Calculated properties

rev-vdW-DF2 run on V2WMoTe8 (P-6m2) finished: net magnetization = 0.14 μB per atom
PBE0@PBE run on Sb2WO6 (Aea2) finished: calculated minimum direct band gap = 2.984 eV [measured: Sb2WO6 (P-1): band gap = 2.38 eV (nanostructure, UV-vis absorption edge of a suspension)]
DFT-r2SCAN run on Ti4TaW3C4 (Cm) finished: calculated electronic band gap = 0.00 eV
DFT-PBEsol run on Y2GaInN4 (R3m) (remark: doubtful: the cell is unstable against strain in DFT) finished: c11 = 218.1 GPa, c12 = 219.3 GPa, c13 = 95.14 GPa, c33 = 334.9 GPa, c44 = 73.72 GPa
DFT-PBE run on BiRuO3 (R3c), +2% (11-20) biaxial strain, out-of-plane dimension fixed finished: D(E) averaged from about 0.2 eV below to about 0.2 eV above EF = 0.689 states/eV per atom
DFT-PBEsol run on ZrMoMn2Ru4 (R-3m), biaxially strained by +0.75% in the (0001) plane finished: unit-cell edge length a = 4.365 angstrom, length of lattice vector c = 21.18 angstrom, density ρ = 9.995 g/cc, mean distance to the closest neighbouring atom = 2.590 angstrom, minimum first-shell distance around Mn = 2.576 angstrom, distance from Mn to its farthest first-shell neighbor = 3.079 angstrom
mBJ run on In3GaAs4 (Pm), constrained to the In3GaP4 lattice finished: calculated electronic band gap = 0.98 eV [measured: unstrained In3GaAs4 (alloy, F-43m): band gap = 0.57 eV (13 K, photoluminescence)]
DFT-r2SCAN run on Sn2CSi (P21/m) finished: density ρ = 5.410 g/cc, mean distance to the closest neighbouring atom = 2.068 angstrom, unit-cell edge length a = 6.790 angstrom, b-axis lattice constant = 3.878 angstrom, length of lattice vector c = 6.841 angstrom, lattice angle β of the conventional cell = 109.0 degrees
DFT-PBE run on Pb2CuZnO4 (P4/mmm), constrained to the Pb2CuCdO4 lattice finished: D(E) averaged from about 0.2 eV below to about 0.2 eV above EF = 0.099 states/eV per atom
DFT-r2SCAN run on Hf2WMo3N6 (P3m1), -1.6% uniaxial strain along [0001] finished: strain averaged over the two transverse directions = 0.540 %
DFT-PBE run on HfTi4N5 (R-3m) finished: incompressibility = 267 GPa
DFT-PBEsol run on TaRhCu2 (P4/mmm) finished: E_f = -0.01 eV/atom